First-principles data

Q: What does SevenNet-l3i5 (machine-learned potential) give for orthorhombic ordered Ta0.5Nb0.5N (Imm2)?
A: The GH is 152.2 GPa, the polycrystalline Young's modulus (Hill) is 387.1 GPa, the VRH Poisson's ratio is 0.272, the longitudinal wave speed cL in a polycrystal is 6.527 km/s, the polycrystalline shear wave velocity is 3.656 km/s and the elastic Debye temperature θD is 544.7 K.

When In2Se3 (R-3m) is measured, the volume is 27.85 Å³/atom (diffraction).
Task: estimate the r2SCAN+D3(BJ) result for 3R β-In2Se3.
Answer: atomic volume 25.4 A^3/atom

Task: estimate the vdW-DF result for a two-dimensional structure of MoO3.
Answer: orientationally averaged effective hole mass (harmonic average) 1.253 m0

Task: estimate the PBEsol result for trigonal Ni6AuCu2Sn3 (P-3m1) (+1% biaxial strain parallel to (0001)).
Answer: N(E) within ~0.4 eV of EF 0.547 states/eV per atom, strain-induced change in total energy 2.677 meV/atom and mean in-plane stress σ∥ (positive = tensile) 3.201 GPa

As measured, NaSb (P21/c) has a band gap of 0.82 eV.
Task: estimate the PBEsol+D3(BJ) result for monoclinic NaSb (P21/c).
Answer: calculated Eg 0.34 eV

Task: estimate the PET-OMAD-S (machine-learned potential) result for trigonal ordered In0.25Ga0.625Al0.125P (P3m1).
Answer: atomic volume 21.5 A^3/atom

Task: estimate the vdW-DF result for hexagonal ordered W0.125Mo0.875N (P-6m2).
Answer: N(E) within ~0.4 eV of EF 0.411 states/eV per atom

Q: What does r2SCAN give for monoclinic Ge6SSe3Te2 (C2/m) (pressure: 4.5 GPa)?
A: The unit-cell parameter a is 17.21 Å, the b is 3.951 Å, the cell length c is 7.889 Å, the theoretical density is 6.113 g/cm3, the average nearest-neighbour interatomic distance is 2.736 Å and the distance from Te to its farthest first-shell neighbor is 2.898 Å.